First-principles data

[HSE] SrY₂F₈ (space group C2/m, monoclinic): calculated Eg^dir = 9.46 eV
[HSE] LaAlH₆ (space group R3̄m, rhombohedral): calculated Eg^dir = 4.04 eV
[r2SCAN0] CaHfO3 (space group R3c): calculated Eg^dir = 7.57 eV, calculated band-gap energy (incl. SOC) = 7.51 eV, density = 6.87 g cm⁻³, energy above the lowest-energy combination of other phases = 17 meV per atom
[r2SCAN0] HfMoO₄ (space group P2/c, monoclinic): calculated Eg^dir = 3.03 eV, density = 7.99 g cm⁻³, energy above the lowest-energy combination of other phases = 66 meV per atom
[HSE] BaBe₂N₂ (space group I4/mcm, tetragonal): calculated Eg^dir = 2.38 eV
[HSE] B1 potassium iodide: calculated Eg^dir = 5.03 eV; vs experimental value: band gap 6.1 eV
[r2SCAN+U] GdTiO3 (space group Pnma): calculated Eg^dir = 1.14 eV
[HSE] ordered Mg₀.₈Hg₀.₂S (space group R3m, rhombohedral): calculated Eg^dir = 2.28 eV, density = 3.26 g cm⁻³, energy above the lowest-energy combination of other phases = 23 meV per atom
[HSE] Rb2Al2O(OH)6 (space group Aea2): calculated Eg^dir = 6.30 eV
[HSE] NiInO3 (space group Pnma): calculated Eg^dir = 2.11 eV, density = 7.33 g cm⁻³, energy above the lowest-energy combination of other phases = 144 meV per atom
[HSE] sodium ferrite (space group Pna2₁, orthorhombic): calculated Eg^dir = 4.69 eV, density = 3.38 g cm⁻³, energy above the lowest-energy combination of other phases = -65 meV per atom; vs experimental value: density 3.36 g/cm³ (β, orthorhombic, calculated from X-ray cell)
[HSE] margarite-2M1 (CaAl₄Si₂O₁₀(OH)₂): calculated Eg^dir = 6.73 eV
[r2SCAN+rVV10] chalcopyrite MgSnAs₂: calculated Eg^dir = 1.00 eV
[HSE] columbite manganese niobate: calculated Eg^dir = 3.46 eV
[HSE] MgAl₂GeN₄ (space group I4̄2m, tetragonal): calculated Eg^dir = 4.73 eV, density = 3.90 g cm⁻³, energy above the lowest-energy combination of other phases = 41 meV per atom
[HSE] Sr₇Hf(BO₃)₆ (space group R3̄, rhombohedral): calculated Eg^dir = 6.16 eV
[HSE] Ca₂BiMnO₆ (space group P1̄, triclinic): calculated Eg^dir = 2.05 eV, density = 5.93 g cm⁻³, energy above the lowest-energy combination of other phases = 62 meV per atom
[HSE] Sr₂WO₅ (space group Pnma, orthorhombic): calculated Eg^dir = 3.21 eV, density = 5.56 g cm⁻³, energy above the lowest-energy combination of other phases = 91 meV per atom; vs experimental value: Sr2WO5 (Pna21): band gap 4.0 eV (powder, UV-vis diffuse reflectance)
[HSE] CaMg₃O₄ (space group Cmmm, orthorhombic): calculated Eg^dir = 5.81 eV
[HSE] cubic LaAlO3 (space group Pm-3m): calculated Eg^dir = 5.03 eV, density = 6.59 g cm⁻³, energy above the lowest-energy combination of other phases = -40 meV per atom; vs experimental value: LaAlO3 (R-3c): band gap 5.6 eV (single crystal, optical measurement); LaAlO3 (pseudocubic perovskite, R-3c): density 6.51 g/cm³ (single crystal, 298 K)
[HSE] Ag₂HgSiTeS₃ (space group Cm, monoclinic): calculated Eg^dir = 1.33 eV
[HSE] NaGeSbO₅ (space group C2/c, monoclinic): calculated Eg^dir = 4.14 eV, calculated band-gap energy (incl. SOC) = 4.14 eV
[HSE] ordered MoTe₀.₅Se₁.₅ (space group P3m1, trigonal): calculated Eg^dir = 1.35 eV; vs experimental value: MoTe0.5Se1.5 (alloy, P63/mmc): optical gap 1.42 eV (1 layer, photoluminescence peak)
[HSE] Tl2BaO2 (space group R-3m): calculated Eg^dir = 2.58 eV